antiperovskite Ca₃SnO, +2.25% biaxial strain in the (110) plane by PET-OMat-S+D3(BJ) (machine-learned potential) (remark: without LO-TO splitting) → ω_max(Γ) 292 cm⁻¹
TiCoCuAl (Pmmm) by DFT-PBEsol (remark: without LO-TO splitting) → ω_max(Γ) 351 cm⁻¹
In₂Ga₃As₄P (I4̄m2, tetragonal) by PET-MAD-S 1.6 (machine-learned potential) (remark: without LO-TO splitting) → ω_max(Γ) 331 cm⁻¹
CsRbKP (F-43m) by PBEsol+D3 (remark: without LO-TO splitting) → ω_max(Γ) 122 cm⁻¹
Sc₂CaSnO₆ (R3, rhombohedral) by DFT (r2SCAN) (remark: without LO-TO splitting) → ω_max(Γ) 659 cm⁻¹
Ti2CuSn (P4/mmm) by SevenNet-l3i5 (machine-learned potential) (remark: without LO-TO splitting) → ω_max(Γ) 250 cm⁻¹
tetradymite (Bi₂Te₂S) (R3̄m, rhombohedral), +2.4% shear strain between [11-20] and [0001] by rev-vdW-DF2 (remark: without LO-TO splitting) → ω_max(Γ) 191 cm⁻¹
Sr₂Mg₂PdPtSi₄ (C222, orthorhombic), +1.5% biaxial strain in the (100) plane by DFT (r2SCAN) (remark: without LO-TO splitting) → ω_max(Γ) 371 cm⁻¹
MgGa2Se2Te2 (C2), -1% biaxial strain in the (100) plane by DFT-PBEsol (remark: without LO-TO splitting) → ω_max(Γ) 270 cm⁻¹
Mg₆TiO₈ (Fm3̄m, cubic), +1.5% uniaxial strain along [001], other dimensions held by DFT (r2SCAN) (remark: without LO-TO splitting) → ω_max(Γ) 666 cm⁻¹
Cu₄ZnGe₂ (P4/mmm, tetragonal) by DFT-PBEsol (remark: without LO-TO splitting) → ω_max(Γ) 253 cm⁻¹
NbMo₃Se₂Te₆ (P3m1, trigonal) by rVV10 (remark: without LO-TO splitting) → ω_max(Γ) 288 cm⁻¹
HfIn₂Ga (I4̄m2, tetragonal), on the lattice of HfIn2Al by DFT (r2SCAN) (remark: without LO-TO splitting) → ω_max(Γ) 175 cm⁻¹
HfRh₂Zn (Pmmm, orthorhombic) by DFT-PBEsol (remark: without LO-TO splitting) → ω_max(Γ) 209 cm⁻¹
HfTi2SiC4 (P3m1) by PET-OMat-S (machine-learned potential) (remark: without LO-TO splitting) → ω_max(Γ) 795 cm⁻¹
tetragonal barium tungstate, at 1.5 GPa by DFT (r2SCAN) (remark: without LO-TO splitting) → ω_max(Γ) 942 cm⁻¹ [lab value: BaWO4 (I41/a) at ambient pressure: highest zone-centre phonon = 925 cm⁻¹ (spontaneous Raman)]
Sc2In3N5 (Imm2) by DFT (r2SCAN) (remark: without LO-TO splitting) → ω_max(Γ) 628 cm⁻¹
GeSi₂N₄ (Fd3̄m, cubic), at 2.5 GPa by DFT-PBEsol (remark: without LO-TO splitting) → ω_max(Γ) 940 cm⁻¹
TaWCu2 (Pm) by HSE03 (remark: without LO-TO splitting) → ω_max(Γ) 253 cm⁻¹
A15 V₃Pb by BLYP (remark: without LO-TO splitting) → ω_max(Γ) 215 cm⁻¹
Cs2GeCl5Br (I4mm), +0.8% uniaxial strain along [110] by DFT (r2SCAN) (remark: without LO-TO splitting) → ω_max(Γ) 297 cm⁻¹
TaPt₅ (Cmmm, orthorhombic), at 8 GPa by PET-MAD-S 1.6 (machine-learned potential) (remark: without LO-TO splitting) → ω_max(Γ) 188 cm⁻¹
Hg₂SbI₂ (P1̄, triclinic) by PET-OMat-S+D3(BJ) (machine-learned potential) (remark: without LO-TO splitting) → ω_max(Γ) 171 cm⁻¹
VFeCoGa (F4̄3m, cubic), +1.6% biaxial strain in the (001) plane, other dimensions held by SevenNet-0 (machine-learned potential) (remark: without LO-TO splitting) → ω_max(Γ) 189 cm⁻¹
AgLiHgSiSe₄ (I4̄, tetragonal) by Hartree-Fock+SOC (remark: without LO-TO splitting) → ω_max(Γ) 451 cm⁻¹
YCoP₂ (I4̄m2, tetragonal) by DFT-PBEsol (remark: without LO-TO splitting) → ω_max(Γ) 415 cm⁻¹
Ta₂MoO₈ (Cmm2, orthorhombic) by PET-OMat-S (machine-learned potential) (remark: without LO-TO splitting) → ω_max(Γ) 915 cm⁻¹
FeCuN (P4/nmm, tetragonal) by DFT (r2SCAN) (remark: without LO-TO splitting) → ω_max(Γ) 535 cm⁻¹
arsenopyrite-type FeAsTe, -1% uniaxial strain along [010] by N12 (remark: without LO-TO splitting) → ω_max(Γ) 350 cm⁻¹
Heusler ScCo₂Sn by PET-OMat-S (machine-learned potential) (remark: without LO-TO splitting) → ω_max(Γ) 257 cm⁻¹
Cd₂PbSSeTe (I4mm, tetragonal) by DFT (r2SCAN) (remark: without LO-TO splitting) → ω_max(Γ) 168 cm⁻¹
boron nitride (F4̄3m, cubic), -1.2% uniaxial strain along [001] by DFT (r2SCAN) (remark: without LO-TO splitting) → ω_max(Γ) 1056 cm⁻¹ [lab value: unstrained BN (F-43m): highest zone-centre phonon = 1054 cm⁻¹]